Simulation summary

Compound; Space group; System; Theory; Result; experiment
monoclinic Cu2GeS3; Cc; -; revPBE; "longitudinal elastic wave velocity 5.05 km/s; shear sound velocity 2.76 km/s; Debye temperature (ΘD) 338 K"; longitudinal speed of sound = 5.66 km/s (298 K, ultrasonic), Debye temperature = 254 K (300 K)
Si1 Th1; Pnma; -; DFT-LDA; volume per atom 23.1 Å^3/atom; volume = 24.08 Å³/atom (diffraction)
bromargyrite (AgBr); -; geometry optimized with r2SCAN; DD-r2SCANH with spin-orbit coupling; computed Eg 2.57 eV; band gap = 2.6 eV
Nb2AlC MAX phase; P63/mmc; -; r2SCAN+rVV10; K0 188 GPa; bulk modulus = 165 GPa (sound velocities)
marcasite-type OsP2; -; -; HSE06, corrected for spin-orbit coupling; computed Eg 1.38 eV; band gap = 1.2 eV (C18)
A15 V3Si; Pm-3n; -; BEEF-vdW; "G (polycrystalline average) 54.5 GPa; polycrystalline Young's modulus E 150 GPa; effective isotropic Poisson ratio 0.374; C11 250 GPa; C12 172 GPa; C13 172 GPa"; Young's modulus = 213 GPa (ultrasonic), Poisson's ratio = 0.298, C11 = 233.6 GPa (A15, single crystal, 77 K), C12 = 151 GPa (single crystal, 77 K, ultrasonic)
α-ThSi2-type LaSi2; I41/amd; -; r2SCANh; E_form -0.72 eV/atom; formation enthalpy = -44.4 kcal/mol (298 K)
skutterudite CoAs3; Im-3; -; BLYP; "C33 204 GPa; C44 68.7 GPa; C66 68.7 GPa"; -
alpha-Sn; -; -; r2SCAN+D4; volume per atom 35.0 Å^3/atom; volume = 34.19 Å³/atom (diffraction)
Nowotny–Juza LiCdP; -; -; r²SCAN; E_form -0.57 eV/atom; -
Zr2SnC MAX phase; P63/mmc; -; revPBE; "G (polycrystalline average) 78.4 GPa; polycrystalline Young's modulus E 194 GPa; effective isotropic Poisson ratio 0.238; C11 220 GPa; C12 60.4 GPa; C13 83.2 GPa"; Young's modulus = 178 GPa
α-quartz GeO2; P3121; -; DFT-LDA; volume per atom 12.9 Å^3/atom; volume = 13.54 Å³/atom (298 K, diffraction)